Compound  Space group  Case  Theory  Volume [Å³/atom]  experimental value
barium indium oxide  Ima2  (001) plane strained biaxially by +1%  PET-OMat-S (machine-learned potential)  17.9  unstrained Ba2In2O5 (Ima2): volume = 16.97 Å³/atom (diffraction)
Zr₄Hf₅Ti₃V₄ intermetallic  I4mm  -  DFT-PBEsol  18.5  -
Ru₃Co₂Ga₅ intermetallic  R3̄m  -  MACE-MPA-0 (machine-learned potential)  13.3  -
MgHgZn₂TeSe₃  Cm  (001) plane strained biaxially by +3%  PET-OMat-S (machine-learned potential)  28.2  -
Ca₄CdPb₂ intermetallic  R3̄m  -  DFT (r2SCAN)  32.2  -
AuSn₄InSb₄ (gold tin indium antimonide)  P2  under uniaxial strain of -1% in the [001] direction  PET-OMat-S (machine-learned potential)  27.9  -
Sr₄CaTe₅ (strontium calcium telluride)  R3̄m  -  DFT-PBEsol  35.2  -
CZGeS  Ama2  -  DFT (r2SCAN)  18.5  -
Sc₂SeTe₂  R3m  (0001) plane strained biaxially by +1.2%  rev-vdW-DF2  27.9  -
Ag2PdO2  Immm  -  PET-OMat-S (machine-learned potential)  13.7  volume = 13.56 Å³/atom (diffraction)
Pb₃SnS₄ (lead tin sulfide)  Cmmm  under 3 GPa pressure  PET-OMat-S (machine-learned potential)  25.2  -
Ru₄Pd₅ intermetallic  I4/mmm  -  DFT-PBEsol  14.0  -